{"compound": "In2GaSb2As", "space_group": "Imm2", "system": "(010) surface, 13.3 Å film", "method": "PBEsol", "surface energy per unit area [J/m^2]": 0.47}
{"compound": "antifluorite disodium telluride", "method": "PBEsol", "atomic volume [Å³ per atom]": 31.6, "experiment": "volume 32.60 Å³/atom (diffraction)"}
{"compound": "Al2 As5 Ga1 In2 (112̄0) surface", "space_group": "#160", "system": "4.1 Å film", "method": "PBEsol", "average nearest-neighbour interatomic distance [Å]": 2.447, "film thickness measured between the outermost atomic centers [Å]": 2.823, "min. internuclear distance [Å]": 2.398}
{"compound": "As1 Ge2 P3 Zn2", "space_group": "#5", "method": "PBE", "volumetric mass density [g/cm^3]": 4.347, "average nearest-neighbour interatomic distance [Å]": 2.379, "lattice parameter a [Å]": 12.28, "lattice parameter b [Å]": 5.549, "cell parameter along the c axis [Å]": 5.571, "lattice angle β of the conventional cell [deg]": 116.7}
{"compound": "InCl", "space_group": "Cmcm", "system": "(001) surface, 6.7 Å film", "method": "PBEsol", "surface energy per unit area [J/m^2]": 0.19}
{"compound": "Si1 Sn1 (100) surface", "space_group": "#51", "system": "8.5 Å film, hydrogen-capped", "method": "PBE+D3(BJ)", "work function [eV]": 4.08}
{"compound": "CsSrBr₃ (cesium strontium bromide)", "space_group": "#62", "system": "(001)-oriented surface, 8.1 Å film", "method": "rSCAN", "electron affinity [eV]": 1.92}
{"compound": "BaMn2P2", "system": "(101) film, about 7 Å thick, with As for the outermost P", "method": "PBEsol", "magnetic moment per atom [μB per atom]": 0.88}
{"compound": "HfZrS4", "space_group": "C2/m", "system": "sheet, 2 layers", "method": "PET-OMat-S+D3(BJ) (machine-learned potential)", "energy of cleavage [J/m^2]": 0.43}
{"compound": "Cu5 Fe1 Ni1 Pt1", "space_group": "#38", "method": "PET-OMat-S (machine-learned potential)", "atomic volume [Å³ per atom]": 12.3}
{"compound": "C54 TiSi2", "space_group": "Fddd", "system": "(001) surface, 10.7 Å film", "method": "LDA", "work function [eV]": 3.93, "experiment": "TiSi2 (Fddd): work function 4 eV (approximate mid-value of reported values)"}
{"compound": "B1 Be1 Ti1 (112̄0) surface", "space_group": "#187", "system": "8.2 Å film", "method": "PBE", "work function [eV]": 4.28}
{"compound": "Ge2 Ni3 Pd3 Si1", "space_group": "#6", "method": "PET-OMat-S (machine-learned potential)", "G_VRH [GPa]": 45.63, "E_VRH [GPa]": 125.0, "largest normal-mode wavenumber at the simulation cell's Brillouin-zone center [cm^-1]": 374.4, "Poisson's ratio from the Hill-averaged bulk and shear moduli": 0.369, "longitudinal sound speed in the polycrystalline material [km/s]": 4.921, "polycrystalline transverse sound velocity [km/s]": 2.240}
{"compound": "S2 Ti1 Zr1 (110) surface", "space_group": "#99", "system": "7.4 Å film", "method": "RPBE", "electronic density of states near the Fermi level (within about 0.2 eV) [states/eV per atom]": 0.743}
{"compound": "Al5 Co2 Cu2 Pt1", "space_group": "#99", "system": "neutral vacant aluminum site (Va_Al) (site 1 of 5), 40-atom cell", "method": "PBEsol", "electronic density of states near the Fermi level (within about 0.4 eV) [states/eV per atom]": 0.433}
{"compound": "Fe1 Hf1 Sc3 Te2 Zr2", "space_group": "#6", "method": "PBEsol", "remark": "doubtful", "electronic density of states near the Fermi level (within about 0.4 eV) [states/eV per atom]": 0.943}
{"compound": "Fe3Ni2", "space_group": "C2/m", "system": "(100) surface, 5.7 Å film", "method": "PBEsol", "magnetic moment per atom [μB per atom]": 1.90}
{"compound": "HgTe (mercury(II) telluride)", "space_group": "#154", "system": "(101̄0)-oriented surface, 17.8 Å film", "method": "BLYP", "E_vac − E_VBM [eV]": 4.76, "experiment": "HgTe (F-43m): ionisation energy 5.5 eV (photoelectric threshold)"}
{"compound": "Li4 Mg1 (100) surface", "space_group": "#12", "system": "20.5 Å film", "method": "r²SCAN", "remark": "doubtful: it includes the strain energy of another functional's geometry", "surface energy per unit area [J/m^2]": 0.58}
{"compound": "tetragonal tungsten silicide (001) surface", "system": "15.7 Å film", "method": "PW91", "remark": "doubtful: it includes the strain energy of another functional's geometry", "surface energy per unit area [J/m^2]": 2.42}
{"compound": "Co1 Fe1 Pd2 (110) surface", "space_group": "#47", "system": "8.7 Å film", "method": "PBE", "average nearest-neighbour interatomic distance [Å]": 2.542, "film thickness measured between the outermost atomic centers [Å]": 6.636, "min. internuclear distance [Å]": 2.420}
{"compound": "Co1 Ni2 Si6 (001) surface", "space_group": "#71", "system": "11.3 Å film", "method": "PBEsol", "electronic density of states near the Fermi level (within about 0.2 eV) [states/eV per atom]": 0.213}
{"compound": "Au1 Cu3 Sn4", "space_group": "#164", "method": "MACE-MPA-0 (machine-learned potential)", "remark": "without LO-TO splitting", "highest phonon wavenumber at q = 0 (without LO–TO splitting) [cm^-1]": 199}
{"compound": "HgSe (mercury(II) selenide)", "system": "(110) thin film, about 9 Å thick", "method": "LAK", "electron affinity [eV]": 4.62}